First-principles data

According to DFT-PBEsol, a Ni substitutional on Cu in Ba₂Cu₂Cd₂S₅ [C2/m] (sublattice concentration 1/6) (remark: doubtful) has a calculated widest gap near the Fermi level of 0.724 eV. Measurements on undoped Ba2Cu2Cd2S5 (C2/m) find a band gap of 2.21 eV (UV-vis diffuse reflectance).